Calculations on ordered W0.25Mo0.75Se1.5Te0.5 (No. 156) ([1-100] axis strained uniaxially by +2%) with rev-vdW-DF2 (remark: doubtful) yield a mean electron mass of 0.74 m_e.
With PET-OMat-S (machine-learned potential), we obtain for Cs2CuInBr6 (Fm-3m) (at 1.5 GPa) a volume of 31.0 Å³/atom.
Calculations on CaNi4O6 (Cmcm) with PBE+U yield an energy of formation of -1.49 eV/atom.
With DFT-PBE, we obtain for ordered AlAs0.5P0.5 (No. 156) a volume of 22.2 Å³/atom.
Calculations on hexagonal InNi2 (No. 194) (external pressure of 6 GPa) with vdW-DF-cx (remark: doubtful: the average over energy may be far from the value at the Fermi level itself, and can even change the other way) yield a density of states within about 0.2 eV of the Fermi level of 0.664 states/eV per atom.
With PET-MAD-S 1.6 (machine-learned potential), we obtain for ordered CuCl0.5Br0.5 (No. 156) (remark: without LO-TO splitting) a top optical phonon of 254 cm-1.
Calculations on In2GaAlO6 (R3) with DFT-PBE yield a mean electron mass of 0.22 m_e.
With PBE+D3(BJ), we obtain for Sb2Se2Te (No. 160) (with the lattice vectors of Ga2Se2Te) a mean distance to the nearest neighbour of 2.804 Å and a mean distance from the Sb site to its 6 nearest neighbours of 2.827 Å.
Calculations on Al3Ru3Ta2 (No. 47) with PET-OMat-S (machine-learned potential) (remark: without LO-TO splitting) yield a top optical phonon of 387 cm-1.
With B3PW91, we obtain for ordered CdSe0.5Te0.5 (No. 156) a theoretical smallest direct gap of 1.161 eV.
With DFT-PBE, we obtain for Zn6CdBeS8 (No. 111) an elastic Debye temperature of 348.3 K.
With DFT (LDA), we obtain for InSb (Immm) a volume of 26.2 Å³/atom. Experimentally, InSb (F-43m) has a volume of 34.12 Å³/atom (diffraction).
With PBE+D3(BJ), we obtain for rhombohedral SbI3 (R-3) (at 4 GPa) a change in volume of -15.51 %.
Calculations on InAg3 (No. 221) (with the lattice vectors of Cd3In) with DFT (LDA) yield a lowest optical phonon at the zone centre (negative if imaginary) of 58.25 cm⁻¹.
Calculations on Sn2CSe6 (C222) with RPBE (remark: doubtful: it includes the strain energy of another functional's geometry) yield an energy of formation of 0.24 eV/atom.
Calculations on Ti4B3C (No. 6) with PET-OMAD-S (machine-learned potential) yield an energy of formation of -0.87 eV/atom.